DFT results

## monoclinic LaOs2O6 (P21/m, No. 11)
DFT-r2SCAN results
formation energy from the elements: -1.87 eV/atom

## monoclinic Y2WMoN6 (Pc, No. 7)
DFT-r2SCAN results
formation energy from the elements: -1.13 eV/atom

## tetragonal Cs2SrF4 (I4/mmm, No. 139)
DFT-r2SCAN results
net spin moment: 0.00 μB per atom

## KFeBr3 (Pnma)
DFT-r2SCAN results
largest atomic magnetic moment: 3.52 μB
saturation magnetization: 0.00 T
E(lowest non-FM order) − E(FM): -2 meV per magnetic atom
experiment: ordered moment 3.7 μB (for Fe, neutron diffraction)

## monoclinic Mn2(SO4)3 (P21/c, No. 14)
r²SCAN+U results
calculated density: 3.22 g/cc
experiment: Mn2(SO4)3 (hexagonal, R-3): density 3.24 g/cm³

## trigonal YNiI (P-3m1, No. 164)
r²SCAN+rVV10 results
net spin moment: 0.00 μB per atom

## monoclinic IrSbP (Pc, No. 7)
DFT-r2SCAN results
volume: 18.6 Å3/atom

## Cs2NiO3 (C2/c)
r²SCAN+U results
volume: 19.1 Å3/atom

## orthorhombic TbSF (Pnma, No. 62)
DFT-PBE results
calculated density: 6.75 g/cc
formation energy ΔEcp relative to the most competing phases: 9 meV per atom
experiment: TbSF (tetragonal PbFCl type, P4/nmm): density 7.04 g/cm³ (X-ray density)

## NaNb3Se6 (P6322)
r²SCAN+rVV10 results
calculated density: 5.45 g/cc
formation energy ΔEcp relative to the most competing phases: -3 meV per atom
atomisation energy per atom: 4.88 eV/atom
DOS at the Fermi level: 0.42 per eV per atom

## triclinic Lu4(CN2)3Cl6 (P1, No. 1)
DFT-PBE results
formation energy from the elements: -1.40 eV/atom

## Mn4Rh3Te4 (P-43m)
DFT-r2SCAN results
largest atomic magnetic moment: 4.15 μB
saturation magnetization: 0.89 T
magnitude of the spin polarisation of the Fermi-level density of states: 79 %
E(lowest non-FM order) − E(FM): 64 meV per magnetic atom

## cubic K2NaAlF6 (Fm-3m, No. 225)
DFT-r2SCAN results
volume: 13.2 Å3/atom
experiment: volume 13.36 Å³/atom (diffraction)

## tetragonal KN3 (I4/mcm)
the RPA on formation and cohesion (on PBE's orbitals) results
RPA-calculated E_form: -0.01 eV/atom
cohesive energy in the random-phase approximation: 3.83 eV/atom
experiment: formation enthalpy -0.33 kcal/mol

## tetragonal TlBi2O4I (P4/mmm, No. 123)
vdW-DF-cx results
calculated band gap: 1.39 eV

## monoclinic Cs2TiS6 (C2/c, No. 15)
DFT-HSE06 results
calculated band gap: 2.19 eV

## triclinic V3TeBr7 (P1, No. 1)
r²SCAN+U+rVV10 results
calculated band gap: 0.76 eV

## orthorhombic NbSbO4F2 (I212121, No. 24), temperature: 1200
PET-MAD corrected by r²SCAN results
mean αL (300–1200 K) from MD with a DFT-corrected interatomic potential: 3.7 ppm/K
thermal expansion anisotropy (max − min over the cell axes) from 300 K to 1200 K in MD with a DFT-corrected potential: 14.9 ppm/K
magnitude of the mean linear thermal expansion coefficient from 300 to 1200 K: 3.7 ppm/K

## monoclinic Na3BS3 (C2/c, No. 15)
DFT-HSE06 results
calculated minimum direct band gap: 3.77 eV

## hexagonal Ti3Fe3BeSi2 (P-62m, No. 189)
DFT-PBE results
formation energy from the elements: -0.59 eV/atom

## CrWF6 (R-3)
r²SCAN+rVV10 results
calculated density: 5.93 g/cc
formation energy ΔEcp relative to the most competing phases: 150 meV per atom
atomisation energy per atom: 4.87 eV/atom

## LiSrGeSe3 (P-31m)
HSEsol results
net spin moment: 0.00 μB per atom

## rhombohedral Hf2Ni6Be11 (R-3m, No. 166)
DFT-r2SCAN results
volume: 9.9 Å3/atom

## tetragonal YBiO2Br2 (P4mm, No. 99)
r²SCAN+rVV10 results
volume: 20.4 Å3/atom

## RbTi(CO3)2 (P63/mmc)
r²SCAN+rVV10 results
formation energy from the elements: -2.09 eV/atom

## orthorhombic FeNbMo2Se8 (Pmm2, No. 25)
r²SCAN+rVV10 results
remark: the magnetic order is undecided
net spin moment: 0.08 μB per atom

## Be2PN3 (Cmc21)
DFT-PBE results
calculated minimum direct band gap: 5.06 eV

## Sr2CoNbO6 (Fm-3m)
r²SCAN+U results
bulk modulus: 188 GPa

## tetragonal Sr4Bi2O (I4mm, No. 107)
DFT-r2SCAN results
ion-clamped dielectric constant (r²SCAN): 8.08

## NaMnF5 (C2/c)
DFT-HSE06 results
HSE06 band gap reduction on ferromagnetic spin alignment: 0.69 eV
Eg (HSE06, FM): 3.27 eV

## monoclinic V4HO5 (C2, No. 5)
DFT-HSE06 results
calculated minimum direct band gap: 1.32 eV
calculated density: 4.73 g/cc

## tetragonal K2Li4O3 (P4/nmm, No. 129)
DFT-r2SCAN results
calculated density: 2.49 g/cc
formation energy ΔEcp relative to the most competing phases: 32 meV per atom
atomisation energy per atom: 3.52 eV/atom